Calculated properties

Calculations on wurtzite AlN with B on 16.7% of the cation sites and Gd on 16.7% of the cation sites (stress-free, one quasi-random Al32B8Gd8N48 cell) with LDA (remark: not checked against measurements) yield an a-axis lattice constant of 3.202 Å and a cell length c of 4.851 Å.
With r2SCAN+rVV10, we obtain for wurtzite AlN:Zr with 6.25% cation-site substitution and 2.08% of cation sites vacant for charge compensation ((0001) thin film under -2% biaxial strain, one quasirandom Al44Zr3N48 supercell) (remark: not checked against measurements) an a-axis lattice constant of 3.086 Å and a cell length c of 5.025 Å.
With r2SCAN+rVV10, we obtain for rock salt AlN with Ca on 12.5% of the cation sites and Ti on 12.5% of the cation sites (stress-free, one quasi-random Al36Ca6Ti6N48 cell) (remark: not checked against measurements) an a-axis lattice constant of 4.183 Å.
Calculations on alpha-MgPd3 in I4/mmm with r2SCAN yield a cell parameter a of 3.929 Å and a cell length c of 15.742 Å. Experimentally, it has a = 3.923, c = 15.653 Å (powder X-ray diffraction).
Calculations on polar orthorhombic (Pca21) HfO2 with Al on 6.25% of the cation sites and Nb on 6.25% of the cation sites (cell and ions relaxed to zero stress, single Hf28Al2Nb2O64 SQS cell) with r2SCAN+rVV10 (remark: not checked against measurements) yield an a-axis lattice constant of 5.235 Å, a lattice parameter b of 4.979 Å and a cell length c of 5.021 Å.
With PBEsol, we obtain for layered hexagonal GaN, held flat, with Si substituted on 18.8% of cation sites and 6.25% of cation sites left vacant for charge compensation (cell and ions relaxed to zero stress, single Ga36Si9N48 SQS cell) (remark: not checked against measurements) an a-axis lattice constant of 3.244 Å and a cell length c of 4.670 Å.
Calculations on Gd-doped wurtzite Ga0.75Sc0.25N with Gd on 12.5% of cation sites (cell and ions relaxed to zero stress, single Ga30Sc12Gd6N48 SQS cell) with PBEsol (remark: not checked against measurements) yield an a-axis lattice constant of 3.365 Å and a cell length c of 5.204 Å.
With r2SCAN, we obtain for polar orthorhombic (Pca21) ZrO2 with Mg on 3.12% of the cation sites and compensating vacancies on 1.56% of the O sites ((111) film at +3% biaxial strain, one quasi-random Zr31MgO63 cell) (remark: not checked against measurements; the polar phase is strongly distorted) an a-axis lattice constant of 5.354 Å, a lattice parameter b of 5.135 Å and a cell length c of 5.145 Å.
With PBEsol, we obtain for Zr4Al3 in P6/mmm a cell parameter a of 5.3974 Å and a cell length c of 5.3342 Å. Experiment gives it a = 5.433, c = 5.39 Å (Z).
With r2SCAN+rVV10, we obtain for an anatase TiO2 supercell of 16 formula units with 1 Y and 1 Ta substituting for Ti (relaxed to zero stress, lowest-energy configuration sampled, SG P1, axes as in ideal anatase, a ≤ b) (remark: not checked against measurements) an a-axis lattice constant of 3.806 Å, a b of 3.808 Å, a unit-cell dimension c of 9.715 Å, a formula-unit volume of 35.21 Å³ and a greatest deviation of any interaxial angle from 90° of 0.4 degrees.
With PBEsol, we obtain for anatase TiO2 with 1 Nd for Ti and 1 F for O in 8 formula units (lowest arrangement found, stress-free, space group Cm, the ideal anatase cell's axes a ≤ b) (remark: not checked against measurements) an a-axis lattice constant of 3.772 Å, a b of 3.792 Å, a unit-cell dimension c of 10.244 Å, a formula-unit volume of 36.63 Å³ and a greatest deviation of any interaxial angle from 90° of 1.3 degrees.
Calculations on hexagonal Ti5Si3 with r2SCAN yield a cell parameter a of 7.444 Å and a cell length c of 5.112 Å. In experiments on it, a = 7.465, c = 5.162 Å (Mn5Si3 type (D8_8), exact alloy composition not known).